{"formula": "CaPdBi2", "sg": "P4/nmm, tetragonal", "xc": "r2SCAN meta-GGA", "crystallographic density D_x [g/cm3]": 8.92, "energy above the lowest-energy combination of other phases [meV/atom]": 26, "atomization energy per atom [eV atom⁻¹]": 3.29, "D(E_F) [per eV per atom]": 0.47}
{"formula": "Fe(SCN)2", "sg": "C2/m", "xc": "r2SCAN meta-GGA", "formation energy per atom [eV atom⁻¹]": 0.1}
{"formula": "Ba2ScO4", "sg": "I4/mmm, tetragonal", "xc": "r2SCAN, with independent particles", "optical constant k of the film at 365 nm": 0.00, "Re(ñ) of the film at 365 nm": 1.83}
{"formula": "Rb5ErO4", "sg": "Pmmn, orthorhombic", "xc": "PBEsol, with HSE06's band energies", "percentage of n-type resistivity due to acoustic-phonon scattering, rounded to the nearest 5% [%]": 0.00, "electron transport relaxation time τ_e [fs]": 9, "electron mobility along the highest-mobility axis (full matrix elements) [cm²/Vs]": 36, "magnitude of the thermoelectric power α for electron doping of 10¹⁸ cm⁻³ within that model [μV/K]": 360, "DOS effective mass m*_d of electrons with HSE06 band energies [m0]": 0.45, "n-type weighted mobility μ_n(m_d*/m_0)^(3/2) [cm²/Vs]": 10}
{"formula": "Ag2BeSiTe4", "sg": "I-4", "xc": "r2SCANh", "calculated smallest direct band-gap energy E_g,dir [eV]": 1.95, "calculated band gap with SOC [eV]": 1.63, "crystallographic density D_x [g/cm3]": 5.66, "energy above the lowest-energy combination of other phases [meV/atom]": -3}
{"formula": "Sr(SH)I", "sg": "P6_3mc, hexagonal", "xc": "r2SCAN+rVV10", "formation energy per atom [eV atom⁻¹]": -1.4}
{"formula": "CuV(PO4)2", "sg": "P-1, triclinic", "xc": "HSE06 hybrid DFT", "maximum IR mode intensity calculated with HSE06 [km/mol per formula unit]": 2962, "ΣI_IR/V (all modes, HSE06) [km/mol per Å³]": 105.84, "fraction of the total IR intensity in the strongest line (HSE06) [%]": 21, "HSE06 maximum zone-center phonon frequency without the non-analytical term correction [cm-1]": 1207}
{"formula": "TiSnO4", "sg": "Cmm2, orthorhombic", "xc": "r2SCAN+rVV10", "shear modulus of elasticity [GPa]": 102, "E-modulus [GPa]": 261}
{"formula": "NiIn4Sn4", "sg": "Cmmm", "xc": "Meep, on r2SCAN+rVV10", "WGP ER (λ = 365 nm) [dB]": 28.7, "wire-grid polarizer transmittance at 365 nm [%]": 79}
{"formula": "rock-salt PbSe", "sg": "Fm-3m", "xc": "r2SCAN+rVV10", "volume [Å³/atom]": 29, "experiment": "volume = 28.71 Å³/atom (diffraction)"}
{"formula": "CdO", "sg": "Fm-3m", "xc": "r2SCAN meta-GGA", "volume [Å³/atom]": 13, "experiment": "volume = 12.95 Å³/atom (diffraction)"}
{"formula": "Sr3Pd2P3", "sg": "P-62m, hexagonal", "xc": "r2SCAN meta-GGA", "K_0 [GPa]": 56}